Calculated properties

MoTi in Cmmm was studied in DFT-LDA, where its density of states within about 0.2 eV of the Fermi level equals 1.106 states/eV per atom and its mean Fermi velocity equals 4.783 10⁵ m/s.
Within DFT (r2SCAN), Rb₆OTe₂ in P-3m1 is found to have a static permittivity of 8.8.
NiHf₃N in Cmcm was studied in DFT (PBEsol), where its density of states within about 0.2 eV of the Fermi level equals 0.436 states/eV per atom, its shear modulus (Hill average) equals 99.37 GPa, its Young's modulus (Hill average) equals 253.1 GPa, its Poisson's ratio (Hill average) equals 0.273, its longitudinal speed of sound in a polycrystal equals 4.889 km/s and its transverse speed of sound in a polycrystal equals 2.731 km/s.
Within DFT (r2SCAN), PdTeSe in P2₁/m is found to have an energy of formation of -0.32 eV/atom.
BaPtWO6 in P312 was studied in DFT-LDA (remark: doubtful), where its mean electron mass equals 2.29 m_e.
Within DFT (r2SCAN), ZrBi₂BaO₆ in R-3 (at 4.5 GPa) is found to have a change in volume of -6.058 %.
Within vdW-DF-cx, Cu₂GeS₃ in Imm2 (-2.25% uniaxial strain along [010], other dimensions held) is found to have a density of states within about 0.2 eV of the Fermi level of 0.091 states/eV per atom, an energy relative to the unstrained cell of 3.922 meV/atom and a uniaxial stress, positive in tension of -3.037 GPa.
Pd₅Ti₃ in P4/mmm was studied in hybrid DFT (HSE06), where its volume equals 15.3 Å³/atom.
Mg₃CaH₄N₄ in P2 was studied in SOGGA, where its energy of formation equals -0.66 eV/atom.
Nb2GaC in R3m was studied in MACE-MPA-0 (machine-learned potential), where its energy of formation equals -0.54 eV/atom.
Within GFN1-xTB (tight binding), GaP in I4/m (at 1 GPa) (remark: without LO-TO splitting) is found to have a top optical phonon of 393 cm-1. Measurements on GaP (zincblende, F-43m) at ambient pressure find a highest zone-centre phonon of 365 cm⁻¹ (quoted experimental phonon frequency).
ZnCu₂SiSSe₃ in Cm (+0.8% biaxial strain in the (001) plane) was studied in hybrid DFT (HSE06), where its computed smallest direct gap equals 1.725 eV, its energy relative to the unstrained cell equals 0.738 meV/atom and its mean in-plane stress, positive in tension equals 0.701 GPa.
CsHHfF₆ in P1 was studied in hybrid DFT (HSE06), where its mean electron mass equals 0.61 m_e.
V₂Zr in I4/mmm was studied in PBEsol+DMFT, where its largest lasting moment of a d shell in the paramagnet equals 0.340 μB, its largest instantaneous moment of a d shell equals 1.950 μB and its mass enhancement of the quasiparticles equals 1.304.
SbGaF₆ in R-3 was studied in PET-MAD-S 1.6+D3(BJ) (machine-learned potential), where its shear modulus (Hill average) equals 23.10 GPa, its Young's modulus (Hill average) equals 53.63 GPa, its elastic constant C11 equals 49.93 GPa, its elastic constant C12 equals -2.72 GPa, its elastic constant C13 equals 23.94 GPa and its elastic constant C33 equals 71.89 GPa.
Zn4Al3GaAs4O4 in P1 was studied in DFT (PBEsol), where its hole mass (harmonic mean over directions) equals 0.695 m_e, its shear modulus (Hill average) equals 35.32 GPa, its Young's modulus (Hill average) equals 93.25 GPa, its Poisson's ratio (Hill average) equals 0.320 and its longitudinal speed of sound in a polycrystal equals 5.197 km/s.
Within MACE-MPA-0 (machine-learned potential), InSc₃Zn₂O₈ in R-3m is found to have a bulk modulus of 149 GPa.
TlHF₂ in R-3m (+1% uniaxial strain along [0001]) was studied in DFT (r2SCAN), where its energy relative to the unstrained cell equals 0.088 meV/atom and its uniaxial stress, positive in tension equals 0.134 GPa.
Within hybrid DFT (HSE06), Zr3IrAu2Zn3 in P-62m is found to have a density of states within about 0.2 eV of the Fermi level of 0.428 states/eV per atom.
PdFe₄Hf in F-43m was studied in r²SCAN+rVV10, where its net moment equals 1.58 μB/atom.
MgCdAsO₄F in C2/c was studied in DFT (r2SCAN), where its mean electron mass equals 0.36 m_e.
TaNb3N4 in Cmm2 was studied in SevenNet-l3i5 (machine-learned potential), where its bulk modulus equals 336 GPa.
Within WC, ZrHfN2 in R-3m (on the lattice of YHfN2) is found to have a density of states within about 0.2 eV of the Fermi level of 0.348 states/eV per atom and a mean Fermi velocity of 7.381 10⁵ m/s.
Within PET-MAD-S 1.6 (machine-learned potential), FrLuSe2 in R-3m (-0.8% biaxial strain in the (10-10) plane) is found to have an energy relative to the unstrained cell of 0.918 meV/atom and a mean in-plane stress, positive in tension of -0.587 GPa.